{"formula": "TaMnB4", "sg": "R3m", "case": "+2% (0001) biaxial strain", "xc": "PBEsol", "net moment [μB/atom]": 0.22}
{"formula": "molybdenum trioxide", "sg": "Cmcm", "case": "external pressure of 2 GPa", "xc": "optB88-vdW", "volume [Å³/atom]": 12.2, "experiment": "MoO3 (Pnma) at ambient pressure: volume 12.68 Å³/atom (293 K, diffraction)"}
{"formula": "BaPb2Ti3O9", "sg": "Cmmm", "xc": "revPBE", "energy of formation [eV/atom]": -2.52}
{"formula": "TiRuO4", "sg": "Cmmm", "case": "-3% (100) biaxial strain", "xc": "PET-OMat-S (machine-learned potential)", "energy relative to the unstrained cell [meV/atom]": 37.15, "mean in-plane stress, positive in tension [GPa]": -19.62}
{"formula": "RuNiGe2", "sg": "P4/mmm", "case": "+3% (001) biaxial strain", "xc": "PBE", "remark": "without LO-TO splitting", "top optical phonon [cm-1]": 244}
{"formula": "tetragonal cesium superoxide", "sg": "I4/mmm", "case": "external pressure of 2 GPa", "xc": "PBE", "density of states within about 0.2 eV of the Fermi level [states/eV per atom]": 2.138, "mean Fermi velocity [10⁵ m/s]": 0.943, "Drude plasma energy (mean over directions) [eV]": 1.833, "Drude plasma energy (in the basal plane) [eV]": 1.416, "Drude plasma energy (along c) [eV]": 2.463, "resistivity times mean free path, ρλ (mean over directions) [10⁻¹⁶ Ω m²]": 13.91}
{"formula": "NaAgClBr", "sg": "R3m", "xc": "PBE", "hole mass (harmonic mean over directions) [m_e]": 1.339, "shear modulus (Hill average) [GPa]": 4.21, "Young's modulus (Hill average) [GPa]": 12.03, "elastic constant C11 [GPa]": 37.14, "elastic constant C12 [GPa]": 25.27}
{"formula": "CdHgS2", "sg": "P3m1", "case": "uniaxial strain ∥ [0001]: +2%", "xc": "Stillinger-Weber (force field)", "lowest optical phonon at the zone centre (negative if imaginary) [cm⁻¹]": 73.94}
{"formula": "Ba2S3", "sg": "I4_1md", "case": "+4.5% axial strain along [001] at fixed cross-section", "xc": "PBEsol", "remark": "without LO-TO splitting", "top optical phonon [cm-1]": 471}
{"formula": "Pt2Si", "sg": "I4/mmm", "case": "+1% biaxial strain in the (001) plane", "xc": "PET-OMAD-S (machine-learned potential)", "remark": "doubtful", "energy relative to the unstrained cell [meV/atom]": 1.783, "mean in-plane stress, positive in tension [GPa]": 2.088}
{"formula": "SnGeSb4Te8", "case": "sheet", "xc": "PBEsol", "electron affinity [eV]": 4.34}
{"formula": "zinc-blende gallium nitride", "sg": "F-43m", "xc": "MACE-MPA-0 (machine-learned potential)", "remark": "without LO-TO splitting", "top optical phonon [cm-1]": 498, "experiment": "highest zone-centre phonon 552 cm⁻¹"}
{"formula": "La2Ir2I", "sg": "P6_3/mmc", "xc": "PBE", "elastic constant C33 [GPa]": 73.33, "elastic constant C44 [GPa]": 18.15, "Poisson's ratio (Hill average)": 0.332, "longitudinal speed of sound in a polycrystal [km/s]": 3.197, "transverse speed of sound in a polycrystal [km/s]": 1.605, "elastic Debye temperature [K]": 173.8}
{"formula": "Li3TlTe3", "sg": "Pm-3m", "xc": "MACE-MPA-0 (machine-learned potential)", "lowest optical phonon at the zone centre (negative if imaginary) [cm⁻¹]": 17.22}
{"formula": "ZnTe", "sg": "F-43m", "case": "+2% biaxial strain in the (111) plane", "xc": "LDA", "volume [Å³/atom]": 27.4, "experiment": "unstrained ZnTe (F-43m): volume 28.22 Å³/atom (diffraction)"}
{"formula": "InGaAl2Sb4", "sg": "P-4m2", "xc": "PET-OMAD-S+D3(BJ) (machine-learned potential)", "shear modulus (Hill average) [GPa]": 24.79, "Young's modulus (Hill average) [GPa]": 64.23, "elastic constant C11 [GPa]": 90.96, "elastic constant C12 [GPa]": 23.54, "elastic constant C13 [GPa]": 41.89, "elastic constant C33 [GPa]": 73.75}
{"formula": "L12 AuCu3", "sg": "Pm-3m", "xc": "PBEsol", "bulk modulus [GPa]": 169, "experiment": "bulk modulus 152 GPa"}
{"formula": "AgSnF6", "sg": "P-1", "case": "+3% (001) biaxial strain", "xc": "LDA", "volume [Å³/atom]": 13.8, "experiment": "unstrained AgSnF6 (P-1): volume 14.73 Å³/atom (diffraction)"}
{"formula": "AuAg", "sg": "P4/mmm", "xc": "PBEsol", "bulk modulus [GPa]": 147}
{"formula": "GeTi2O6", "sg": "C2", "xc": "PBEsol", "mean distance to the nearest neighbour [Å]": 1.771, "lattice constant a [Å]": 9.253, "mean distance from the Ge site to its 4 nearest neighbours [Å]": 1.749}
{"formula": "Hf2ZrNb2N5", "sg": "Immm", "xc": "SevenNet-0 (machine-learned potential)", "energy of formation [eV/atom]": -1.46}
{"formula": "silicon carbide", "sg": "Amm2", "xc": "Tersoff (force field)", "volume [Å³/atom]": 10.8, "experiment": "SiC (R3m): volume 10.33 Å³/atom (diffraction)"}
{"formula": "GeZrO3", "sg": "Amm2", "case": "using the GeSnO3 cell parameters", "xc": "PBE", "mean electron mass [m_e]": 0.55}
{"formula": "FeCoNi", "sg": "Imm2", "case": "uniaxial strain ∥ [010]: +3%", "xc": "LDA", "mean Fermi velocity [10⁵ m/s]": 2.202, "largest spin moment on one atom [μB]": 2.124, "energy relative to the unstrained cell [meV/atom]": 3.230, "uniaxial stress, positive in tension [GPa]": 4.586}